Calculated properties

crystal & symmetry & case & theory & V/N [Å³ per atom] & expt. \\
\hline
3R-WS2 & R3m & +1% uniaxial strain along [11-20] & r2SCAN+D3(BJ) & 18.1 & unstrained WS2 (R3m): volume 17.74 Å³/atom (diffraction) \\